Computed values

Calculations on monoclinic KSrPtRuO<sub>6</sub> (space group P2<sub>1</sub>/m, monoclinic) with HSE06 yield a computed energy band gap of 2.29 eV.
Calculations on Na17CaMg18RhBi17 (space group Pmm2) with r2SCAN+rVV10 (remark: the magnetic order is undecided) yield a magnetic moment per atom of 0.02 μ_B/atom.
Calculations on Ta4C5 (space group I4/m) with r2SCAN yield a bulk modulus B of 264 GPa.
Calculations on the (021) surface of LaHg2Ga3 (space group Cmcm) with r2SCAN yield a γ<sub>surf</sub> of 0.62 J/m2.
Calculations on the (310) surface of orthorhombic OsAlSb (space group Cmce, orthorhombic) with r2SCAN+rVV10 yield a γ<sub>surf</sub> of 1.12 J/m2.
Calculations on cubic Tl<sub>2</sub>S (space group Fd-3m, cubic) with r2SCAN+rVV10 yield a V/N of 30.1 Å³ per atom. As measured, Tl2S (R3) has a volume of 28.91 Å³/atom (diffraction).
Calculations on triclinic Sr<sub>16</sub>Bi<sub>7</sub>PdSc<sub>7</sub>HfO<sub>48</sub> (space group P-1, triclinic) with r2SCANh yield a magnetic moment per atom of 0.00 μ_B/atom.
Calculations on the (001) surface of triclinic SnSi<sub>2</sub>O<sub>6</sub> (space group P-1, triclinic) with r2SCAN+rVV10 yield an E<sub>vac</sub> − E<sub>VBM</sub> of 7.70 eV.